Computed values

| crystal | symmetry | system | measured | method | remark | result |
|---|---|---|---|---|---|---|
| orthorhombic CsSrCO₃F | Amm2 | substitutional lanthanum impurity at the strontium site (LaSr), on 1 of 4 sublattice sites | - | WC | doubtful: the moment doesn't fit the electron count, so bands are partly filled on this k-mesh | theoretical largest Eg near the Fermi energy 4.494 eV; theoretical HOMO-LUMO gap 0.000 eV |
| orthorhombic In₃AlN₄ | Pmn2₁ | neutral indium on the aluminum site (InAl), supercell size: 32 atoms | - | HSE06 hybrid DFT | - | theoretical largest Eg near the Fermi energy 1.303 eV; theoretical HOMO-LUMO gap 1.303 eV |
| cubic La₂Sn₂O₇ | Fd-3m | substitutional silicon impurity at the tin site (SiSn), on 1 of 8 sublattice sites | undoped La2Sn2O7 (cubic, Fd-3m): optical gap = 3.93 eV (hydrothermal powder, 13 nm crystallites, from absorption edge, UV-vis diffuse reflectance) | HSE06 hybrid DFT | - | theoretical largest Eg near the Fermi energy 4.435 eV; theoretical HOMO-LUMO gap 4.435 eV |
| tetragonal BaYF₅ | P4/mmm | substitutional titanium impurity at the yttrium site (TiY), on 1 of 4 sublattice sites | - | DFT (PBEsol) | - | theoretical largest Eg near the Fermi energy 3.631 eV; theoretical HOMO-LUMO gap 0.000 eV |
| α-UO₃ | P-3m1 | neutral hydrogen interstitial (Hᵢ), supercell size: 36 atoms | UO3 (P-3m1): band gap = 2.26 eV (film, UV-vis spectroscopy) | DD-r2SCANH | - | theoretical largest Eg near the Fermi energy 1.962 eV; theoretical HOMO-LUMO gap 0.836 eV; total spin moment ms of the cell 1 Bohr magnetons; maximum spin magnetic moment on a single atom 0.889 Bohr magnetons |
| triclinic AgP₂BiS₆ | P-1 | substitutional antimony impurity at the bismuth site (SbBi), on 1 of 4 sublattice sites | undoped AgP2BiS6 (P-1): band gap = 1.7 eV (powder, 295 K, diffuse reflectance) | r2SCAN meta-GGA | - | theoretical largest Eg near the Fermi energy 1.453 eV; theoretical HOMO-LUMO gap 1.453 eV |
| monoclinic Ga₆Al₂P₃As₅ | Pm | neutral arsenic on the aluminum site (AsAl) (site 1 of 2), supercell size: 32 atoms | - | DD-r2SCANH | doubtful | theoretical largest Eg near the Fermi energy 0.358 eV |
| AlSCl | P21/m | - | - | r2SCAN+D3(BJ) | - | theoretical largest Eg near the Fermi energy 4.371 eV; theoretical HOMO-LUMO gap 4.371 eV |
| monoclinic Hg₂Zn₂S₃Se | Pm | - | - | PBEsol+D3(BJ) | - | theoretical largest Eg near the Fermi energy 0.211 eV; theoretical HOMO-LUMO gap 0.211 eV |
| Li₂PdI₆ | - | substitutional sodium impurity at the lithium site (NaLi) in a sheet, on 1 of 8 sublattice sites | - | AM05 | - | theoretical largest Eg near the Fermi energy 0.760 eV; theoretical HOMO-LUMO gap 0.760 eV |
| CsLaSTe | R3m | Lu substituting for La, 1 in 13 | - | DD-RSH-CAM | - | theoretical largest Eg near the Fermi energy 2.847 eV; theoretical HOMO-LUMO gap 2.847 eV |
| MgScInS4 | Imma | Sb substituting for S (next to 1 In, 2 Mg and 1 Sc), 1 in 16 | - | r2SCAN meta-GGA | - | theoretical largest Eg near the Fermi energy 0.204 eV; theoretical HOMO-LUMO gap 0.000 eV |
| monoclinic LaTaO4 | P21/c | C substituting for O (site 4 of 4), 1 in 16 | - | PBE0 | - | theoretical largest Eg near the Fermi energy 3.097 eV; theoretical HOMO-LUMO gap 3.097 eV; total spin moment ms of the cell 2 Bohr magnetons; maximum spin magnetic moment on a single atom 0.737 Bohr magnetons |
| beta-MgMoO₄ | C2/m | substitutional phosphorus impurity at the oxygen site (PO) (site 1 of 5), on 1 of 32 sublattice sites | MgMoO4 (C2/m): optical gap = 4.97 eV (the energy at which the edge's Urbach tails converge, from 100 to 500 K, by optical absorption, on a single crystal) | HSE06 hybrid DFT | - | theoretical largest Eg near the Fermi energy 1.665 eV; theoretical HOMO-LUMO gap 1.589 eV; total spin moment ms of the cell 1 Bohr magnetons; maximum spin magnetic moment on a single atom 0.412 Bohr magnetons |
| LiNbO3-type ZnSnO3 | R3c | Au substituting for Sn, 1 in 8 | undoped ZnSnO3 (R3c): band gap = 3.4 eV | HSE06 hybrid DFT | doubtful: the run may have ended in a false, metastable or unconverged electronic or spin state | theoretical largest Eg near the Fermi energy 2.058 eV; theoretical HOMO-LUMO gap 0.000 eV |
| IrN2 | P21/c | - | - | HSE06 hybrid DFT | - | theoretical largest Eg near the Fermi energy 1.179 eV; theoretical HOMO-LUMO gap 1.179 eV |
| monoclinic CaAl₂O₄ | P2₁/m | - | - | HSE12s | - | theoretical largest Eg near the Fermi energy 7.267 eV; theoretical HOMO-LUMO gap 7.267 eV |
| CsB2TaO6 | Pmn21 | - | - | PBE0 | - | theoretical largest Eg near the Fermi energy 5.831 eV; theoretical HOMO-LUMO gap 5.831 eV |
| tetragonal CdHg₃Se₄ | I-42m | - | - | HSE06 hybrid DFT | - | theoretical largest Eg near the Fermi energy 0.206 eV; theoretical HOMO-LUMO gap 0.206 eV |
| rhombohedral Ga₂SeS | R-3m | neutral sulfur vacancy (VS), supercell size: 32 atoms | - | HSE06+D3(BJ) | - | theoretical largest Eg near the Fermi energy 0.881 eV; theoretical HOMO-LUMO gap 0.881 eV |
| trigonal Ge₃N₄ | P31c | substitutional rhodium impurity at the germanium site (RhGe) (site 2 of 2), on 1 of 12 sublattice sites | - | DD-RSH-CAM | - | theoretical largest Eg near the Fermi energy 2.852 eV; theoretical HOMO-LUMO gap 2.852 eV; total spin moment ms of the cell 1 Bohr magnetons; maximum spin magnetic moment on a single atom 0.610 Bohr magnetons |
| Ba4Zr3O10 | I4/mmm | - | - | r2SCAN+rVV10 | - | theoretical largest Eg near the Fermi energy 3.729 eV; theoretical HOMO-LUMO gap 3.729 eV |
| Bi3SbS2Te4 | Pm | - | - | HSE06+D3(BJ) | - | theoretical largest Eg near the Fermi energy 0.769 eV; theoretical HOMO-LUMO gap 0.769 eV |
| trigonal BaSrAg₂P₂ | P-3m1 | - | - | HSE06 hybrid DFT | - | theoretical largest Eg near the Fermi energy 0.756 eV; theoretical HOMO-LUMO gap 0.756 eV |